Task: estimate the DFT (r2SCAN) result for ErIr4B4 (P42/nmc, tetragonal).
Answer: formation energy -0.6 eV/atom

Q: What does DFT (r2SCAN) give for BaNiSi(001) (Pnma, orthorhombic) (without spin polarization)?
A: The γ_surf is 0.6 J m-2.

Task: estimate the hybrid DFT (HSE06) result for RbLaO2 (R-3m, rhombohedral).
Answer: theoretical band gap 4.8 eV

Q: What does DFT-PBE give for BaPt (Cmcm)?
A: The volumetric mass density is 9.17 g/cm3, the E_coh is 4.46 eV/atom and the density of states at the Fermi energy is 0.13 per eV per atom.

Task: estimate the DFT (r2SCAN) result for UFe2Ge2 (I4/mmm, tetragonal).
Answer: maximum local moment m_max 2.78 μ_B, saturation magnetization 0.34 T, spin polarization ratio at the Fermi energy (absolute value) 44 % and min(E_non-FM) − EFM -29 meV per magnetic atom

Q: What does DFT (r2SCAN) give for V2O3(SeO4)2 (C2/c, monoclinic)?
A: The volumetric mass density is 3.70 g/cm3, the energy above the convex hull of competing phases is 28 meV per atom and the E_coh is 4.47 eV/atom.

Task: estimate the DFT-PBEsol result for Al2Ga2AsSb3 on Ga3InP2As2 at +1% strain, cation first.
Answer: strain magnitude in the barrier 5.05 %

Q: What does r2SCAN+rVV10 give for CsCl-type YRh(211)?
A: The vacuum work function is 3.1 eV.

Q: What does VASP (PBE+U) give for Pd(100)|NiO|MgO at +2% strain?
A: The work function is 3.16 eV, the ΔE_ordering is 34.5 meV and the work of separation per unit area is 0.797 J m-2.

Q: What does VASP (PBEsol, Makov-Payne) give for threefold vacancy beside Sn and Sc in HfO2 at Δμ(O) = −3 eV (remark: Fermi level 2 eV below the conduction edge)?
A: The formation energy is 1.63 eV.

Task: estimate the DFT (r2SCAN) result for Sm2Bi4O9 (P2, monoclinic).
Answer: volumetric mass density 8.84 g/cm3 and energy above the convex hull of competing phases 26 meV per atom

Q: What does PET-MAD, by classical dynamics give for Na3PO4 (R3c, rhombohedral) (element: Na, temperature: 800, vacancies: 2)?
A: The activation energy of sodium self-diffusion with 2% vacancies on the sodium sublattice from molecular dynamics with a universal machine-learning interatomic potential is 0.46 eV.

Q: What does r2SCAN+rVV10 give for ThO(331) (Fm-3m, cubic)?
A: The γ_surf is 1.6 J m-2.

Q: What does VASP (PBEsol) give for WS2 grown at 700 °C (anion share 0.1) with Ta at a doping level of 10^20.35 cm⁻³?
A: The log10 of the hole concentration in cm⁻³ is 20.35, the acceptor level EA is 0.110 eV and the dopant supersaturation is -0.233 eV.

Task: estimate the DFT (r2SCAN) result for TlAsSe2 (P21, monoclinic).
Answer: volumetric mass density 6.05 g/cm3 and E_coh 2.76 eV/atom

Q: What does DFT (r2SCAN) give for Ca3InP3 (Pnma, orthorhombic)?
A: The cell volume per atom is 24 Å3/atom.

Task: estimate the r2SCAN+rVV10 result for ThPtGaGe2(100) (I4mm, tetragonal).
Answer: γ_surf 1.1 J m-2

Task: estimate the DFT (r2SCAN) result for Zr5Ga4 (P63/mcm, hexagonal).
Answer: cell volume per atom 19 Å3/atom

Task: estimate the DFT (r2SCAN) result for TcAl6 (Cmcm, orthorhombic).
Answer: theoretical band gap 0.0 eV

Q: What does r2SCAN broken-symmetry total energies give for NV⁻ in diamond at (−2, 0, 0)% strain, 3.5% ¹³C?
A: The energy of the singlet state above the triplet is 0.28 eV.

Task: estimate the r2SCAN+rVV10 result for K2H7F9(110) (P1, triclinic).
Answer: γ_surf 0.2 J m-2

Task: estimate the HSE (25% exact exchange, 33% in cubic BN) defect energies in mass action result for BAs grown at 875 °C (anion share 0.6) with Be at a doping level of 10^19.67 cm⁻³.
Answer: log10 of the hole concentration in cm⁻³ 19.67, log10 of the compensating charge density in e/cm³ 12.62 and dopant supersaturation 0.340 eV

Q: What does DFT (r2SCAN) give for Ir2GeSi (P21/m, monoclinic)?
A: The volumetric mass density is 13.49 g/cm3, the energy above the convex hull of competing phases is 17 meV per atom, the E_coh is 6.22 eV/atom and the density of states at the Fermi energy is 0.50 per eV per atom.

Q: What does DFT (r2SCAN) give for LiAlS2 (P1, triclinic) (without spin polarization)?
A: The formation energy is -1.4 eV/atom.

Q: What does DFT-PBE give for ScAg2Al(110) (Fm-3m, cubic)?
A: The γ_surf is 1.2 J m-2.

Q: What does DFT (r2SCAN) give for Mg3NF3 (Pm-3m, cubic)?
A: The cell volume per atom is 11 Å3/atom.
In experiments on Mg3NF3 (Pm-3m), the volume is 10.71 Å³/atom (diffraction).

Q: What does VASP (HSE06 on PBE+U geometries) give for Be-doped Al8Ga28N36?
A: The energy level above the valence-band maximum (VBM) is 0.6205 eV, the Eb (hole capture) is 0.000700 eV, the decimal logarithm of the coefficient of hole capture is -4.47 cm³/s and the DLTS T_max is 244 K.

Task: estimate the DFT (r2SCAN) result for NaVO3·H2O (P21, monoclinic).
Answer: theoretical direct band gap 3.54 eV

Q: What does r2SCAN+rVV10 give for IrTeI (Pmmn, orthorhombic)?
A: The cell volume per atom is 29 Å3/atom.

Q: What does DFT (r2SCAN) give for Sm2Ti2O7(331) (Fd-3m, cubic)?
A: The γ_surf is 1.2 J m-2.

Task: estimate the DFT code (PBEsol) result for Si: the Si(001) surface with 1 C, 1 Si, 1 Sn and 2 H added, structure c4a439.
Answer: net change in energy since the start -0.01 eV

Task: estimate the r2SCAN+rVV10 result for ScAg4 (I4/m, tetragonal).
Answer: formation energy -0.2 eV/atom